Simulation summary

Formula	Space group	Case	measured	Method	Remark	Result
Zn4Te2SSe	Amm2	-	-	DFT (PBEsol)	-	K$_0$ 59 GPa
tetragonal Pb$_3$SnS$_4$	P4/mmm, #123	-	-	DFT (PBE)	-	calculated occupied-unoccupied gap 0.016 eV
trigonal In$_3$PSb$_2$	P3m1, #156	-	-	DFT (PBEsol)	-	density of states within about 0.4 eV of the Fermi energy 0.068 states/eV per atom; polycrystalline shear modulus in the Voigt-Reuss-Hill approximation 22.13 GPa; Hill-averaged Young's modulus 57.57 GPa; C11 80.42 GPa; C12 33.39 GPa; C13 28.69 GPa
hexagonal Cu$_2$SnBi	P-6m2, #187	-	-	SCAN	doubtful	density of states within about 0.4 eV of the Fermi energy 0.375 states/eV per atom
ordered In₀.₂₅Ga₀.₂₅Al₀.₅N (0 1 0) surface	No. 8	6.4 Å thick film	-	DFT (PBEsol)	-	mean nearest-neighbour (NN) spacing 1.874 Å; extent of the slab's atomic coordinates along the surface normal 5.169 Å; minimum nearest-neighbour distance 1.802 Å
monoclinic Ag$_3$Cu$_3$Sn$_2$	Pm, #6	-	-	DFT (LDA)	doubtful: it includes the strain energy of another functional's geometry	ΔH$_f$ 0.07 eV/atom
(110) orthorhombic ordered Sn$_{0.5}$Si$_{0.5}$O$_2$ surface	C222$_1$, #20	thickness t = 15.8 Å	-	DFT (PBEsol)	-	conduction band minimum below the vacuum level 5.83 eV
ZrNBr	Pmmn	sheet, 1 layer	-	MACE-MPA-0+D3(BJ) (machine-learned potential)	-	cleaving energy 0.21 J/m^2
SnSi5N8	Pm	O substituting for N (site 4 of 8), 12.5% O	-	DFT (r2SCAN)	-	lattice parameter along the a axis 7.663 Å; b 2.955 Å; cell parameter along the c axis 8.250 Å; average distance from the dopant site to its 2 nearest neighbors 1.684 Å; relative variation of the volume per atom 0.736 %
LiNbO3-type LiTaO$_3$	-	-	volume 10.57 Å³/atom (293 K, diffraction)	DFT (PBEsol)	-	volume per atom 10.5 Å³ per atom
GeSiO4	P21212	(010) surface, 9.4 Å film	-	DFT (PBEsol)	-	conduction band minimum below the vacuum level 4.45 eV
rhombohedral RbYF$_4$	R-3m, #166	zirconium replacing yttrium, on 1 of 4 sublattice sites	-	DFT (PBEsol)	-	lattice parameter along the a axis 3.961 Å; cell parameter along the c axis 21.81 Å; average distance from the dopant site to its 8 nearest neighbors 2.253 Å; relative variation of the volume per atom -1.369 %